DFT results

We ran r2SCAN on Cr5BS8 (space group F-43m) and found that its largest atomic moment is 3.23 μB, its magnetisation is 0.00 T and its lead of parallel spins over the best other order is -6 meV per magnetic atom.
We ran r2SCAN on monoclinic NaLuW2O8 (sodium lutetium double tungstate) (space group P2) and found that its volume is 12 Å³/atom.
We ran r2SCAN+U fit to orders on orthorhombic F4FeLi (space group Cmmm) (transition: Néel) and found that its Curie-Weiss temperature by the fit to orders is -27 K.
When Ba(N3)Cl (space group P21/m) is calculated with HSE06, the formation energy is -0.9 eV/atom.
When Cs2ZnBr4 (space group Pnma) is calculated with r2SCAN+rVV10, the magnetic moment is 0.0 μB/atom.
We ran r2SCAN+rVV10 on NaH3F4 (space group P6322) and found that its volume is 11 Å³/atom.
When tetragonal F3FeRb (space group P4/mmm) is calculated with r2SCAN+rVV10, the volume is 14 Å³/atom.
When Ti5SnBS3 (space group P63mc) is calculated with PBE, the volume is 15 Å³/atom.
We ran r2SCAN+rVV10 on K2MgSn (space group P63/mmc) and found that its shear modulus is 13 GPa and its Young's modulus is 31 GPa.
When cubic Na2O (disodium oxide) (space group Fm-3m) is calculated with r2SCAN, the density is 2.48 g/cm³ and the cohesive energy is 3.02 eV/atom. When it is measured, the density is 2.36 g/cm³ and the cohesive energy is 210.8 kcal/mol (antifluorite).
We ran r2SCANh on Cs2MnF4 (space group I4/mmm) and found that its largest atomic moment is 4.22 μB, its magnetisation is 0.00 T and its lead of parallel spins over the best other order is -22 meV per magnetic atom.
When ThPt5Ge (space group R-3) (no spin) is calculated with r2SCAN, the formation energy is -0.9 eV/atom.
When hexagonal La3Sb5Zr (space group P63/mcm) is calculated with PBE, the magnetic moment is 0.0 μB/atom.
We ran PBE on tetragonal Pd2Si2Zr (space group I4/mmm) (NSP calculation) and found that its density is 7.45 g/cm³, its cohesive energy is 5.34 eV/atom and its states at Fermi level is 0.51 per eV per atom.
When orthorhombic Mg3N4W (space group Fmm2) is calculated with HSE06, the computed band gap is 2.5 eV.
We ran r2SCAN on LiUOsO6 (space group R3) and found that its volume is 12 Å³/atom.
We ran r2SCAN+rVV10 on monoclinic Fe2KS4Tc (space group Cm) (remark: the magnetic order is undecided) and found that its magnetic moment is 0.0 μB/atom.
When orthorhombic AlAs2K2Na (space group Ibam) is calculated with HSE06, the computed least direct gap is 2.17 eV.
We ran DD-r2SCANH with spin-orbit coupling on tetragonal CsGaCl4 (cesium tetrachlorogallate) (space group I41/a) and found that its excess of the least direct gap over the band gap by DD-r2SCANH is 0.02 eV.
We ran r2SCAN on LuYMgCd (space group F-43m) and found that its bulk modulus is 55 GPa.
When IrTe (space group P63/mmc) is calculated with r2SCAN, the shear modulus is 27 GPa and the Young's modulus is 77 GPa.
When KScSn2S6 (space group C2/m) is calculated with r2SCAN+rVV10, the mass that the first step takes up as O2 is 3.1 %.
We ran PBE on NaCl-type potassium hydride and found that its volume is 23 Å³/atom. Experimentally, it has a volume of 23.15 Å³/atom (diffraction).
When tetragonal AgAuBr6Cs2 (space group I4/mmm) is calculated with rev-vdW-DF2, the magnetic moment is 0.0 μB/atom.
We ran r2SCAN+rVV10 on Na2CdGeSe4 (space group I-42m) and found that its formation energy is -0.8 eV/atom.
When cubic perovskite rubidium lead fluoride is calculated with r2SCAN+rVV10, the magnetic moment is 0.0 μB/atom.
When orthorhombic CsS4Tl2V (space group Ama2) is calculated with PBE, the magnetic moment is 0.0 μB/atom.
We ran a study of an altermagnet's splitting in HSE06 (with r2SCAN+U's k-mesh correction) on monoclinic CoMoO5P (space group C2/c) (remark: from a coarse k-mesh) and found that its mean altermagnetic splitting in HSE06 is 0.138 eV.
We ran r2SCAN linear response on tetragonal LaMnOSb (space group P4/nmm) and found that its Curie-Weiss temperature by linear response is -2065 K.
We ran r2SCAN+U on trigonal Br6Cs2NbV (space group P-3m1) and found that its volume is 33 Å³/atom.
When tetragonal CuHf4Ni (space group I422) is calculated with r2SCAN, the formation energy is -0.2 eV/atom.
We ran r2SCAN on tetragonal AuMn4Rh3 (space group I4/mmm) and found that its shear modulus is 86 GPa and its Young's modulus is 219 GPa.